## Ca2NiCd3Ga4 (P-4m2), on the lattice of Ca2NiAu3Ga4
PBEsol results
calculated E$_{gap}$: 0.00 eV

## monoclinic MnS$_{6}$F$_{2}$ (C2/m), under biaxial strain of -3.6% in the (010) plane, other dimensions fixed
rev-vdW-DF2 results
maximum atom-resolved spin moment: 4.420 μ_B
strain energy E$_{s}$: 18.09 meV/atom
average in-plane stress (σ$_{xx}$ + σ$_{yy}$)/2 (tensile > 0): -4.391 GPa

## orthorhombic Cu$_{2}$ZnSnS$_{4}$ (Aem2)
PET-MAD-S 1.6 (machine-learned potential) results
volume: 20.1 Å3/atom
lab value: Cu2ZnSnS4 (I-4): volume = 20.02 Å³/atom (293 K, diffraction)

## cubic Xe (Fm$\bar{3}$m), relaxed from fcc
HSE06+D3 results
cell length a: 6.616 Å
volumetric mass density: 3.012 g cm⁻³
mean NN distance: 4.678 Å
minimum nearest-neighbour distance for Xe: 4.678 Å
lab value: a = 6.24 Å (fcc, 88 K); Xe (fcc, Fm-3m): density = 3.78 g/cm³

## orthorhombic NbTa$_{5}$Mo$_{6}$ (Immm), pressure: 3 GPa
PBEsol results
N(E) within ~0.4 eV of E$_{F}$: 0.694 states/eV per atom

## orthorhombic CoFeBi$_{2}$O$_{8}$ (Cmmm)
r2SCAN results
remark: doubtful: the run may have ended in a false, metastable or unconverged electronic or spin state
heat of formation: -1.06 eV/atom

## orthorhombic AgInTeS (I2$_{1}$2$_{1}$2$_{1}$)
PBEsol results
remark: doubtful: the gap is so narrow that the bands may be crossed or inverted
calculated E$_{gap}$: 0.14 eV

## tetragonal OCl$_{2}$ (I4$_{1}$/amd), pressure: 0.5 GPa
HSE06+D3 results
CBM effective mass: 1.23 mₑ

## hexagonal HfCo$_{6}$Ge$_{6}$ (P6/mmm)
PET-MAD-S 1.6 (machine-learned potential) results
volume: 12.8 Å3/atom

## Ge7C (P-43m), +1.6% biaxial strain in the (111) plane, other dimensions held
GFN1-xTB (tight binding) results
N(E) within ~0.2 eV of E$_{F}$: 0.096 states/eV per atom
strain energy E$_{s}$: 6.408 meV/atom
average in-plane stress (σ$_{xx}$ + σ$_{yy}$)/2 (tensile > 0): 2.895 GPa

## tetragonal InBi (P4/nmm), under biaxial strain of -3.6% in the (100) plane
r2SCAN results
N(E) within ~0.2 eV of E$_{F}$: 0.268 states/eV per atom
average in-plane stress (σ$_{xx}$ + σ$_{yy}$)/2 (tensile > 0): -1.617 GPa

## orthorhombic Hf$_{3}$Al$_{5}$ (Pmmm)
HSE06 results
remark: doubtful: it includes the strain energy of another functional's geometry
heat of formation: -0.45 eV/atom